First-principles data

Within LDA, MgIn2SnAs4 (I-42m) (at 2 GPa) is found to have a calculated band gap of 0.30 eV.
SrZrPt2 (P4/mmm) was studied in r2SCAN, where its ΔHf equals -0.99 eV atom⁻¹.
Within r2SCAN, MgPt2Ni (Cmmm) (+4.5% shear strain between [010] and [100]) is found to have a mean density of states in a window of roughly ±0.2 eV centred on EF of 0.619 states/eV per atom, a Fermi velocity averaged over the Fermi surface of 4.619 10⁵ m/s, a degree of spin polarisation around EF of -45.98 %, a largest on-site spin moment of 0.881 μ_B, a ΔE vs. the undeformed cell of 9.745 meV atom⁻¹ and a shearing stress (τ) of 4.863 GPa.
Zr2NiP (Amm2) was studied in r2SCAN, where its ΔHf equals -1.07 eV atom⁻¹.
zinc telluride (-1.2% strain applied along the [001] axis) was studied in PET-OMat-S (machine-learned potential), where its mean atomic volume equals 29.5 Å^3/atom. When unstrained ZnTe (F-43m) is measured, the volume is 28.22 Å³/atom (diffraction).
RuCu (Pmma) was studied in SevenNet-l3i5 (machine-learned potential), where its ΔHf equals 0.35 eV atom⁻¹.
Within PBEsol, cesium nitrate (Pmmn) is found to have a mean atomic volume of 17.3 Å^3/atom. In the lab, CsNO3 (P31) shows a volume of 17.70 Å³/atom (diffraction).
Within r2SCAN, BaCa5Si2O2 (Imm2) is found to have a bulk elastic modulus of 57 GPa.
Fe5Ga (Cmmm) (-1.6% biaxial strain in the (001) plane) was studied in r2SCAN (remark: without LO-TO splitting), where its highest-frequency Γ mode without LO–TO splitting equals 310 cm^-1.
Within PBEsol, Na2Sn2O5 (C2/m) is found to have a θD from the mean sound velocity of 287.3 K.
Sn2HfSiO6 (R3) was studied in rVV10, where its C13 equals 16.01 GPa, its C33 equals 27.88 GPa, its C44 equals 13.27 GPa and its isotropic Poisson ratio (VRH) equals 0.249.
Within HSE06, PdPtNi2GeSi (P4mm) is found to have a calculated band gap of 0.00 eV.
Within r2SCANh+SOC, Al2Te5 (Cmc2_1) (+2% biaxial (001) strain at constant perpendicular cell length) is found to have a calculated Eg (direct) of 1.716 eV.
Within r2SCAN, BeAl2SiP4 (I-42m) is found to have a calculated Eg (direct) of 1.629 eV.
W5NbRh2 (P-4m2) was studied in r2SCAN, where its D_calc equals 16.13 g/cm³, its average nearest-neighbor distance ⟨dNN⟩ equals 2.570 Å, its a-axis lattice constant equals 5.007 Å, its length of lattice vector c equals 5.000 Å and its average of the 14 shortest interatomic distances from the W site equals 2.908 Å.
Within HSE06, LaAg2Al2 (I4/mmm) (remark: without LO-TO splitting) is found to have a highest-frequency Γ mode without LO–TO splitting of 339 cm^-1.